Calculations on Ag5CuSn2 (space group Pm) (+1.6% biaxial strain in the (001) plane) with DFT-PBEsol yield an average volume per atom of 17.7 Å3/atom.

With PW91, we obtain for monoclinic HfTiO4 (space group #8) (+1% biaxial strain in the (010) plane) (remark: doubtful) a me* of 5.55 m_0.

With DFT-PBEsol, we obtain for monoclinic In4N3Cl3 (space group #8) (+0.5% biaxial strain in the (001) plane) a distance from Cl to its farthest first-shell neighbor of 2.810 Å and an εzz (z normal to the (001) plane) of -0.632 %.

With DFT-PBEsol, we obtain for cubic TiPtSi (space group #216) a formation enthalpy of -0.96 eV atom⁻¹.

With PET-MAD-S 1.6 (machine-learned potential), we obtain for monoclinic Cu2SnS3 (space group #9) (-2% biaxial strain in the (001) plane) an E_strain of 6.936 meV atom⁻¹ and a ⟨σ∥⟩ (tension positive) of -2.802 GPa.

With SevenNet-0 (machine-learned potential), we obtain for CaTl2Si2 (space group P4mm) (+1% biaxial strain in the (110) plane, other dimensions held) an E_strain of 1.510 meV atom⁻¹ and a ⟨σ∥⟩ (tension positive) of 0.795 GPa.

Calculations on monoclinic Be5CdO6 (space group #8) with MACE-MPA-0 (machine-learned potential) yield an average volume per atom of 8.9 Å3/atom.

Calculations on tetragonal LiCa2BiTi4O12 (space group #139) (at 4 GPa) with RPBE yield a calculated min. direct gap of 2.192 eV.

Calculations on L12-ordered AgAu3 (+0.5% biaxial strain in the (001) plane) with DFT-PBE yield a DOS within ~0.2 eV of EF of 0.261 states/eV per atom and an average Fermi velocity of 10.09 10⁵ m/s.

In experiments on Au (Fm-3m), the bulk modulus is 167 GPa. With PET-OMAD-S (machine-learned potential), we obtain for face-centered cubic Au a compression modulus of 161 GPa.

Measurements on unstrained BaTiO3 (tetragonal, P4mm) find a band gap of 3.3 eV. With DFT-PBEsol, we obtain for tetragonal BaTiO3 (space group P4mm) (-0.5% uniaxial strain along [001]) a calculated energy band gap of 1.76 eV.

In experiments on BiSe (P-3m1), a = 5.99 Å (298 K) and the density is 8.31 g/cm³ (nevskite, from X-ray cell). Calculations on nevskite (BiSe) with PBE+D3(BJ) yield a lattice parameter a of 4.217 Å, a c-axis length of 22.61 Å, a D_calc of 8.238 g/cc, a nearest-neighbor distance averaged over all atoms of 2.933 Å and a shortest interatomic distance involving Bi of 2.869 Å.

Measurements on CdSe (P63mc) find a volume of 28.05 Å³/atom (diffraction). Calculations on zincblende CdSe (space group #216) with DFT-PBEsol yield an average volume per atom of 28.2 Å3/atom.

With DFT (LDA), we obtain for cubic NiO2 (space group #227) an average volume per atom of 9.7 Å3/atom.

With DFT-PBE, we obtain for IrAgCd4Ga2 (space group R3m) a DOS within ~0.2 eV of EF of 0.398 states/eV per atom.

With DFT-PBEsol, we obtain for monoclinic HfZrSnGeO8 (space group #6) a me* of 0.38 m_0.

Calculations on Sr4Cr2InO9 (space group Fmm2) with DFT-r2SCAN yield a maximum spin magnetic moment on a single atom of 2.400 μB.

Calculations on tetragonal WCoNiSi6 (space group #107) (at 6 GPa) with revTPSS yield a DOS within ~0.2 eV of EF of 0.264 states/eV per atom.

Calculations on tetragonal Hf3BC2 (space group #139) (at 8 GPa) with DFT-PBE yield a DOS within ~0.2 eV of EF of 0.262 states/eV per atom.

Measurements on ZrO2 (P21/c) find a Young's modulus of 244 GPa (powder, compiled measurements extrapolated to zero porosity). Measurements on ZrO2 (monoclinic, P21/c) find a shear modulus of 96.3 GPa (polycrystal, 298 K). Measurements on ZrO2 (phase not stated) find a Poisson's ratio of 0.3 (engineering ceramic), a longitudinal speed of sound of 7020 m/s (ceramic, sample density 5.70 g/cm3) and a transverse speed of sound of 3660 m/s (ceramic, sample density 5.70 g/cm3). Calculations on anatase-type ZrO2 with PET-OMat-S (machine-learned potential) yield a G_VRH of 43.47 GPa, a modulus of elasticity (Hill average) of 120.3 GPa, a relative energy (rutile phase = 0) of -36.09 meV atom⁻¹, a ν (Hill average) of 0.384, a vL (polycrystal) of 7.018 km/s and a shear sound speed (polycrystalline) of 3.050 km/s.

With PET-MAD-S 1.6 (machine-learned potential), we obtain for rhombohedral BaSrF4 (space group #166) a compression modulus of 66 GPa.

With PET-OMAD-S (machine-learned potential), we obtain for Cd4HgS5 (space group P63mc) a formation enthalpy of -0.54 eV atom⁻¹.

With rVV10, we obtain for orthorhombic BaZrSe3 (space group #62) (remark: doubtful: it includes the strain energy of another functional's geometry) a formation enthalpy of -1.68 eV atom⁻¹.

Experimentally, Mg (P63/mmc) has a volume of 23.24 Å³/atom (diffraction). With DFT-PBEsol, we obtain for body-centered cubic Mg an average volume per atom of 22.5 Å3/atom.